Calculations on Ru3ZnSiGe (I4/mmm) with HSE yield a volume per atom of 13.0 Å^3/atom.
With PET-OMAD-S (machine-learned potential), we obtain for CsK2I3 (P-3m1) a volume per atom of 46.8 Å^3/atom.
With GGA-PBEsol, we obtain for SnWO5 (Cm) a volume per atom of 14.0 Å^3/atom.
Calculations on MgLa2 (Cmcm) ((001) in-plane biaxial strain of -1%) with GGA-PBEsol yield a volume per atom of 31.1 Å^3/atom.
With r²SCAN, we obtain for Ta2PdAuAl2 (C2/m) a volume per atom of 15.8 Å^3/atom.
Calculations on Al3P2As (P63mc) with PET-MAD-S 1.6+D3(BJ) (machine-learned potential) yield a volume per atom of 21.0 Å^3/atom.
With MACE-MPA-0 (machine-learned potential), we obtain for V5Pt (Cmmm) a volume per atom of 13.6 Å^3/atom.
Calculations on Sr3CaO4 (Pm-3m) with AM05 yield a volume per atom of 16.3 Å^3/atom.
Measurements on ZnTe (F-43m) find a volume of 28.22 Å³/atom (diffraction). Calculations on ZnTe (P3m1) with HSE yield a volume per atom of 29.0 Å^3/atom.
Calculations on ScMo2Si2 (P4/mbm) with GGA-PBEsol yield a volume per atom of 15.0 Å^3/atom.
With HSE03, we obtain for Hf2AlSi2 (Immm) ((010) in-plane biaxial strain of +1.6%) a volume per atom of 17.0 Å^3/atom.
With GGA-PBEsol, we obtain for Sr2AlNbO6 (Fm-3m) (-0.8% uniaxial strain parallel to [110]) a volume per atom of 11.7 Å^3/atom.
Calculations on Zn6S3Se2Te (P3m1) ((0001) in-plane biaxial strain of +0.75%) with HSE yield a volume per atom of 22.7 Å^3/atom.
With GGA-PBEsol, we obtain for Ga3B4As7 (R3m) a volume per atom of 17.2 Å^3/atom.
Calculations on In3Al3P5Bi (P3m1) with r²SCAN yield a volume per atom of 24.6 Å^3/atom.
With SG4, we obtain for InGa5NPSb4 (Pmm2) a volume per atom of 24.2 Å^3/atom.
Calculations on MgSiPBi (I212121) with AM05 yield a volume per atom of 26.3 Å^3/atom.
With HSE12, we obtain for Ga5As2Sb3 (R-3m) a volume per atom of 21.6 Å^3/atom.
With HSE, we obtain for Mg3ZnCd2Cl6 (C2/m) a volume per atom of 30.1 Å^3/atom.
With GGA-PBEsol, we obtain for Zr2TiPd3Zn6 (Imm2) a volume per atom of 15.2 Å^3/atom.
With PET-OMat-S (machine-learned potential), we obtain for AgPt2Ga (I4/mmm) a volume per atom of 15.8 Å^3/atom.
Calculations on BaScSiF (P4/nmm) with r²SCAN+D3(BJ)-ATM+SOC yield a volume per atom of 24.8 Å^3/atom.
Calculations on CoPd3 (P4/mmm) (-2% biaxial strain in the (001) plane) with MEAM (force field) yield a volume per atom of 13.6 Å^3/atom.
With HSE, we obtain for AgCNTe (Cm) a volume per atom of 30.2 Å^3/atom.